First-principles data

We ran PBE on LaYAl2O6 (I-42m) and found that its calculated minimum direct band gap is 3.703 eV.
When ordered Sc0.5Ga0.5N (P4/mmm) is calculated with PBEsol, the stiffness matrix element C44 is 155.4 GPa.
We ran GLLB-SC on ordered Si0.625Ge0.375 (P-43m) (biaxial ε_∥ = -1.2%, (111) plane) and found that its hole eff. mass (directional harmonic avg.) is 0.189 m₀.
We ran WC on ZrRuSi2 (zirconium ruthenium silicide) (Pmc2_1) and found that its density of states N(E) averaged over approximately E_F ± 0.2 eV is 0.470 states/eV per atom.
We ran GW (G0W0 from PBE) on AlB3N4 (P-6m2) and found that its calculated electronic band gap is 5.21 eV.
When Hf2SnO6 (hafnium tin oxide) (P-3m1) (pressure: 5 GPa) is calculated with PBEsol, the lattice parameter a is 3.509 angstrom, the cell parameter along the c axis is 8.860 angstrom, the ρ is 10.05 g/cm³, the mean nearest-neighbour distance is 2.159 angstrom, the minimum distance from Sn to its nearest neighbors is 2.166 angstrom and the largest Sn–ligand distance in the first coordination shell is 2.236 angstrom.
We ran PBE on intermetallic AgAu2Sn (F-43m) (remark: doubtful: it includes the strain energy of another functional's geometry) and found that its ΔH_f is 0.00 eV per atom.
We ran HSE06@PBE on ordered Zr0.75Hf0.25O2 (P4/mmm) (pressure: 1.5 GPa) and found that its calculated electronic band gap is 5.39 eV.
We ran SevenNet-l3i5 (machine-learned potential) on intermetallic AgBi2 (P6/mmm) and found that its ΔH_f is 0.18 eV per atom.
When Ga5N2As3 (Imm2) is calculated with HSE06, the calculated electronic band gap is 0.00 eV.
When MgCdHF3 (Cmcm) (biaxial ε_∥ = +0.5%, (001) plane) is calculated with PBEsol, the lattice parameter a is 6.961 angstrom, the b-axis lattice constant is 6.514 angstrom, the cell parameter along the c axis is 6.624 angstrom, the ρ is 4.306 g/cm³, the mean nearest-neighbour distance is 1.907 angstrom and the minimum distance from H to its nearest neighbors is 1.784 angstrom.
We ran PBEsol on ordered CdS0.5Se0.5 (P4/nmm) and found that its ΔH_f is -0.49 eV per atom.
We ran r2SCAN+rVV10 on Bi5AsSe3Te3 (P3m1) and found that its bulk modulus B_0 is 36 GPa.
We ran PBEsol on ordered Sn0.1Ge0.8Si0.1 (Cm) (biaxial ε_∥ = +1.5%, (001) plane) and found that its atomic volume is 24.0 Å^3/atom.
When tetragonal HfO2 is calculated with r2SCAN, the calculated minimum direct band gap is 5.369 eV. In experiments on HfO2 (monoclinic, P21/c), the smallest direct gap is 5.61 eV (powder, 300 K, diffuse reflectance).
When a nanosheet of WS2 (tungsten sulfide) (biaxially strained in plane by -0.8%) is calculated with HSE06@PBE, the IP is 5.88 eV.